## trigonal ordered Mg0.5Zn0.5Se [P3m1, #156], -3% [0001] uniaxial strain, lateral dimensions fixed
r²SCAN results
average nearest-neighbor distance: 2.460 Å
min. Zn–1NN distance: 2.429 Å
distance from zinc to the furthest atom in its first coordination sphere: 2.477 Å

## orthorhombic Si2CGe [Fmm2, #42], ε_[001] = -0.8%, uniaxial
r²SCAN results
unit-cell edge length a: 3.498 Å
b: 8.869 Å
unit cell dimension c: 8.400 Å
crystallographic density D_x: 3.589 g/cm³
average nearest-neighbor distance: 1.955 Å
min. Si–1NN distance: 1.923 Å

## orthorhombic Cs2TeS2 [Cmc21, #36]
PET-OMat-S (machine-learned potential) results
atomic volume: 39 Å^3/atom

## ZrPtGe [F-43m], at 3 GPa
GGA-PBEsol results
atomic volume: 19 Å^3/atom
measured: ZrPtGe (Pnma) at ambient pressure: volume 16.91 Å³/atom (295 K, diffraction)

## orthorhombic ordered Cs0.5Rb0.5LiHgTe2 [Cmm2, #35]
HSE results
computed band gap E_g: 2.4 eV

## Hg3SSeTe [Cm]
HSE results
heat of formation: -0.3 eV/atom

## cubic CuPt3Al8 [Pm-3m, #221]
HSE results
frequency of the lowest Γ-point optical mode (negative values denote imaginary frequencies): 106.0 cm^-1

## rhombohedral Y3C2 [R-3m, #166]
LDA (VWN) results
DOS near E_F (about ±0.2 eV): 0.380 states/eV per atom

## GaAl3P3As [P3m1]
GFN1-xTB (tight binding) results
atomic volume: 22 Å^3/atom

## monoclinic copper aluminum disulfide [C2, #5]
PET-OMAD-S (machine-learned potential) results
atomic volume: 20 Å^3/atom
measured: CuAlS2 (I-42d): volume 18.57 Å³/atom (diffraction)

## monoclinic K2Na2SnO4 [C2/m, #12]
WC results
atomic volume: 16 Å^3/atom

## rhombohedral ditungsten carbide [R-3m, #166]
HSE results
computed band gap E_g: 0.0 eV
measured: W2C (orthorhombic, Pbcn): band gap 0 eV (metallic, no gap)

## Al2NP [Pmc21], at 8 GPa
r²SCAN results
distance from aluminum to the furthest atom in its first coordination sphere: 1.939 Å
relative change in volume ΔV/V_0: -5.234 %

## Sn2GeSi9 [P3m1]
OFR2 results
DOS near E_F (about ±0.4 eV): 0.112 states/eV per atom

## trigonal potassium metagallate [P-3m1, #164]
mBJ results
computed minimum direct energy gap: 5.722 eV

## orthorhombic V2TaSn [Cmcm, #63], (001) plane strained biaxially by -0.75%
HSE results
remark: without LO-TO splitting
highest optical phonon frequency at Γ: 298 cm^-1